Calculated properties

| compound | space group | case | measured | functional | remark | result |
|---|---|---|---|---|---|---|
| tetragonal KNaZn2P2 | P4mm | lattice parameters set to RbNaZn2P2 values | - | HSE | - | lowest ω_opt(Γ) (< 0 if imaginary) 95.87 1/cm |
| rhombohedral In4Se3S | R3m | - | - | LDA | - | m_e* 0.07 mₑ |
| hexagonal YAl2 | P6/mmm | - | - | HSE | - | average Fermi velocity 6.074 10⁵ m/s |
| orthorhombic Mo3Co | Cmmm | - | - | MACE-MPA-0 (machine-learned potential) | - | formation enthalpy 0.09 eV/atom |
| SrTiO3 | Imma | - | SrTiO3 (Pm-3m): volume 11.91 Å³/atom (diffraction) | GGA-PBEsol | - | volume 11.8 A^3/atom |
| Sr2AuAl | R3m | - | - | AM05 | - | density of states within about 0.2 eV of the Fermi energy 0.855 states/eV per atom; average Fermi velocity 3.534 10⁵ m/s |
| hexagonal FeCo4Mn | P6/mmm | uniaxial strain ε = -2.4% along [0001] | - | r²SCAN | doubtful | total magnetic moment per atom 1.01 μ_B/atom |
| Pb3S4 | Pbam | - | - | LAK | doubtful: it includes the strain energy of another functional's geometry | formation enthalpy -0.47 eV/atom |
| monoclinic Ti10CdIn | C2/m | uniaxial strain ε = -3% along [100] | - | optPBE-vdW | - | density of states within about 0.4 eV of the Fermi energy 1.401 states/eV per atom; energy difference ΔE with respect to the unstrained lattice 2.871 meV atom⁻¹; applied uniaxial stress (σ > 0 for tension) -1.418 GPa |
| rhombohedral BaB2HfO6 | R-3 | - | - | AK13 | - | m_e* 1.63 mₑ |
| Mg4Zn2S4TeSe | Cm | +4.5% shear strain between [001] and [010] | - | HSE | - | theoretical minimum direct band gap 3.442 eV; energy difference ΔE with respect to the unstrained lattice 2.747 meV atom⁻¹; shearing stress (τ) 0.820 GPa |
| hexagonal AgCuMn2O4 | P-6m2 | - | - | HSE | not the ground state | total magnetic moment per atom 1.00 μ_B/atom |